DFT results

| formula | space group | method | average volume per atom [Å³/atom] | expt. |
|---|---|---|---|---|
| orthorhombic scandium borate (ScBO3) | Pnma | DFT (r2SCAN) | 10 | ScBO3 (R-3c): volume 9.93 Å³/atom (diffraction) |
| tetragonal Ba2Nb7O10 | I4/mmm | DFT (r2SCAN) | 14 | - |
| Mg2RhAgSb2 | P-4m2 | r2SCAN+rVV10 | 21 | - |
| ScCu4Ag | F-43m | DFT (r2SCAN) | 14 | - |